Compound	Space group	System	Functional	Remark	Cell volume per atom [Å³ per atom]	experimental value
WAl	I41/amd	-	EAM (force field)	doubtful	17.3	-
ordered KSbS$_{0.5}$Se$_{1.5}$	P1	-	DFT (r2SCAN)	-	32.7	-
RbH$_2$I	Pmmn	-	SCAN+rVV10	-	26.9	-
Ti$_2$WAl$_3$	R$\bar{3}$m	-	SevenNet-l3i5 (machine-learned potential)	-	16.4	-
ordered In$_{0.5}$Al$_{0.5}$P$_{0.5}$As$_{0.5}$	R3m	at 2 gigapascals	DFT (r2SCAN)	-	23.6	-
HfZr$_2$Pt$_3$Zn$_3$	Amm2	-	DFT (r2SCAN)	-	17.3	-
CaIr$_2$As$_2$	I4/mmm	-	PET-MAD-S 1.6 (machine-learned potential)	-	18.9	-
Nb3IrNi2	P4/mmm	-	DFT (PBEsol)	-	14.5	-
ZnY$_3$N	Pmmm	-	HSE12s	-	22.0	-
GaTeI	P$\bar{1}$	-	DFT (LDA)	-	33.2	-
VPt$_2$S$_3$Se$_3$	P3m1	-	rVV10	-	20.4	-
Ti$_2$AlC	R$\bar{3}$m	-0.5% equibiaxial strain in (11$\bar{2}$0)	DFT (PBEsol)	-	13.6	-
Mo$_2$Ru$_4$RhAl	R$\bar{3}$m	-	DFT (r2SCAN)	-	14.2	-
thortveitite-type scandium pyrogermanate	C2/m	-	rigid-ion Morse (force field)	-	12.6	-
Ti$_2$Sn	P6$_3$/mmc	-	OFR2	-	17.9	volume = 17.81 Å³/atom (diffraction)
chalcopyrite copper gallium diselenide	-	at 0.5 gigapascals	DFT (r2SCAN)	-	21.7	CuGaSe2 (I-42d) at ambient pressure: volume = 21.76 Å³/atom (293 K, diffraction)
HfTi$_3$CN$_2$	Imm2	-	DFT (r2SCAN)	-	11.8	-
cubic distrontium silicide	-	-1.6% equibiaxial strain in (001)	DFT (PBEsol)	-	34.7	unstrained Sr2Si (Pnma): volume = 33.35 Å³/atom (diffraction)
ZrOsSi	P$\bar{6}$2m	-	SevenNet-l3i5 (machine-learned potential)	-	16.2	-
Hf$_2$Ni$_2$Sn	Cmmm	-	PET-OMat-S (machine-learned potential)	-	17.4	-
MgAl$_4$	I4/m	-	DFT (PBEsol)	-	17.2	-
ordered La$_2$Pt$_2$Mg$_{0.5}$Cd$_{0.5}$	C2/m	-	DFT (r2SCAN)	-	24.0	-
bismuth sulfobromide	P2$_1$/m	+1.6% equibiaxial strain in (100)	MACE-MPA-0+D3(BJ) (machine-learned potential)	-	30.8	unstrained BiSBr (Pnma): volume = 26.00 Å³/atom (diffraction)
ScTiO	P4/nmm	-	optB86b-vdW	-	13.2	-